Calculations on Zn2Fe6BN (space group P4/mmm, No. 123) with PBE yield a D(E) averaged from about 0.2 eV below to about 0.2 eV above EF of 0.896 states/eV per atom, a spin polarization near the Fermi level of -46.07 % and a max. atomic spin moment ms of 1.551 Bohr magnetons.
Calculations on LiNbO3 (space group R3c) (at 12 GPa) with PBEsol yield a H − H(R-3c) of -39.22 meV atom⁻¹.
Calculations on AuInSe2 (gold indium selenide) (space group P3m1, No. 156) with PW91 yield a formation energy from the elements of -0.28 eV/atom.
Calculations on AgCuAl2 intermetallic (space group P-6m2, No. 187) (+2% biaxial strain in the (10-10) plane) with PBEsol yield a c-axis length of 8.556 angstrom, a crystal density of 6.197 g/cm3, a mean NN distance of 2.629 angstrom, a distance from aluminum to the closest atom in its first coordination shell of 2.570 angstrom, a longest Al bond length in the first coordination shell of 2.907 angstrom and an ε⊥ (normal to the (10-10) plane) of -1.599 %.
When P4S10 (P-1) is measured, the formation enthalpy is -364 kJ/mol (298 K). Calculations on P2S5 (space group Fdd2, No. 43) with MACE-MPA-0 (machine-learned potential) (remark: doubtful: it relaxed to a cell whose proportions differ from the given one's by over 8%) yield a formation energy from the elements of -0.05 eV/atom.
Calculations on MnFeNi intermetallic (space group I4mm, No. 107) (+1.5% biaxial strain in the (001) plane, other dimensions held) with PBEsol (remark: doubtful) yield a D(E) averaged from about 0.2 eV below to about 0.2 eV above EF of 1.261 states/eV per atom, a mean carrier speed at the Fermi energy of 2.553 10⁵ m/s, a spin polarization near the Fermi level of -15.46 %, a max. atomic spin moment ms of 1.806 Bohr magnetons, a strain energy of 6.997 meV atom⁻¹ and an avg. in-plane stress (+ = tension) of 6.840 GPa.
With PBE0@PBE, we obtain for Ca4HfN4 (calcium hafnium nitride) (space group P-1, No. 2) (-1% biaxial strain in the (100) plane) a calculated band-gap energy of 2.95 eV.
With PBEsol, we obtain for InAlO3 (indium aluminum oxide) (space group R3m, No. 160) an atomic volume of 10.9 Å³ per atom.
Calculations on W2CrAlN2 (tungsten chromium aluminum nitride) (space group P4mm, No. 99) (-0.5% biaxial strain in the (001) plane) with SevenNet-0 (machine-learned potential) (remark: doubtful: it relaxed to a cell whose proportions differ from the given one's by over 8%) yield a strain energy of 0.924 meV atom⁻¹ and an avg. in-plane stress (+ = tension) of -2.804 GPa.
Calculations on AlGa5N2P4 (space group Cm, No. 8) (-3% uniaxial strain along [010], other dimensions held) with PBEsol (remark: doubtful: the gap is so narrow that the bands may be crossed or inverted) yield a calculated Eg^dir of 0.128 eV.
Calculations on Mg4TeSe3 (space group P-43m, No. 215) with MACE-MPA-0 (machine-learned potential) yield a bulk modulus K of 46 GPa.
With PBEsol, we obtain for In3P2Sb (space group P3m1, No. 156) an atomic volume of 28.3 Å³ per atom.
Calculations on KCo2Zn9 (space group P6/mmm) (at 6 GPa) with AM05 yield a D(E) averaged from about 0.4 eV below to about 0.4 eV above EF of 0.680 states/eV per atom.
Calculations on Gd2Co12P7 (space group P-6) with PBE+U yield a formation energy from the elements of -0.79 eV/atom.
When Ga2O3 (phase not stated) is measured, the band gap is 4.8 eV (native surface oxide on Ga). With PBE0@PBE, we obtain for Ga2O3 (gallium oxide) (space group R-3, No. 148) (on the lattice of Al2O3) a calculated band-gap energy of 6.21 eV.
Experimentally, unstrained CsAu3Se2 (P-3m1) has a volume of 29.64 Å³/atom (diffraction). With r2SCAN, we obtain for CsAu3Se2 (cesium gold selenide) (space group P-3m1, No. 164) (-0.75% biaxial strain in the (10-10) plane) an atomic volume of 31.3 Å³ per atom.
With HSE06@PBE, we obtain for AlGaN2O8 (space group C2, No. 5) (-1.6% biaxial strain in the (001) plane) a calculated Eg^dir of 6.344 eV.
Calculations on a free-standing 2D crystal of Hf4S5Se3 with LDA yield an E_vac − E_CBM of 5.37 eV.
Calculations on Hg2PCl (space group P3m1) with PBEsol yield a softest optical mode frequency at q = 0 (negative if unstable) of 15.27 cm⁻¹.
Calculations on Eu2Ag12As7 (space group P-6) with PBE+U yield a formation energy from the elements of -0.15 eV/atom.
Calculations on Ru2Co3Si10 (ruthenium cobalt silicide) (space group R-3m, No. 166) with r2SCAN yield a formation energy from the elements of -0.35 eV/atom.
In the lab, unstrained TiSrO3 (Pm-3m) shows an electronic permittivity of 6.2 (square of refractive index) and a refractive index of 2.41 (visible light). In the lab, unstrained TiSrO3 (phase not stated) shows a size of the birefringence of 0.0024 (single crystal, fully 18O-substituted, approximate low-temperature maximum, under 1.40 kV/cm along [110], rotating analyzer). Calculations on cubic TiSrO3 (+1.5% biaxial strain in the (001) plane) with PBEsol yield a softest optical mode frequency at q = 0 (negative if unstable) of -163.8 cm⁻¹, an average high-frequency dielectric constant of 6.396, a mean long-wavelength refractive index of 2.529 and a birefringence (ne − no) of 0.026.
Calculations on Ca2Cs2Cl5Br (space group Cmmm, No. 65) with PET-MAD-S 1.6+D3(BJ) (machine-learned potential) yield an atomic volume of 31.9 Å³ per atom.
With PBEsol, we obtain for ZnSiN2 (space group P3m1, No. 156) (+1.5% biaxial strain in the (0001) plane) an atomic volume of 10.7 Å³ per atom.